Calculated properties

Q: What does MACE-MPA-0 (machine-learned potential) give for YTiSi (P4/nmm) (remark: without LO-TO splitting)?
A: The ω_max(Γ) is 277 cm^-1.

Q: What does PBE0 give for ZnCd2Te3 (Imm2, #44) (+1.5% uniaxial strain along [001], other dimensions held)?
A: The theoretical direct gap E_g,dir is 2.281 eV.

Q: What does PET-OMat-S+D3(BJ) (machine-learned potential) give for thortveitite (Sc2Si2O7) (+1% biaxial strain in the (001) plane)?
A: The energy difference ΔE with respect to the unstrained lattice is 1.644 meV/atom and the average of the two in-plane principal stresses (tension taken as positive) is 2.232 GPa.

Task: estimate the MACE-MPA-0 (machine-learned potential) result for Sn2Cu2Ag2Au3 (P3m1, #156) (remark: without LO-TO splitting).
Answer: ω_max(Γ) 143 cm^-1

Q: What does r²SCAN+D3(BJ)-ATM give for TiZrHf2O8 (R3m, #160) (at 8 GPa)?
A: The average volume per atom is 10 Å3/atom.

Q: What does HSE06 hybrid DFT give for RbTlH2 (P4/mmm, #123)?
A: The theoretical direct gap E_g,dir is 1.699 eV.

Q: What does DFT (PBEsol) give for ZnGaPS (R3m)?
A: The a is 3.818 Å, the c-axis lattice parameter is 18.74 Å, the ρ is 4.171 g/cm³ and the mean nearest-neighbour distance is 2.331 Å.

Q: What does DFT (PBE) give for PbTiO2S (P4/mmm)?
A: The average volume per atom is 16 Å3/atom.

Q: What does DFT (PBEsol) give for B2 ZnAu?
A: The elastic stiffness constant C44 is 57.85 GPa and the Poisson's ratio (Hill) is 0.420.
Experimentally, ZnAu (Pm-3m) has a C44 of 66.6 GPa (single crystal, 0 K, resonant ultrasound spectroscopy).

Task: estimate the MACE-MPA-0 (machine-learned potential) result for InScYN3 (P3m1, #156).
Answer: ΔH_f -1.1 eV atom⁻¹

Q: What does DFT (PBEsol) give for Al2PAs (R3m) (+2.25% biaxial strain in the (11-20) plane, other dimensions held)?
A: The energy difference ΔE with respect to the unstrained lattice is 12.29 meV/atom and the average of the two in-plane principal stresses (tension taken as positive) is 3.924 GPa.

Task: estimate the WC result for Zr2BiNaO6 (P4/mmm, #123) (on the lattice of NaBiTi2O6) (remark: doubtful).
Answer: reciprocal of the direction-averaged inverse hole effective mass 1.458 m0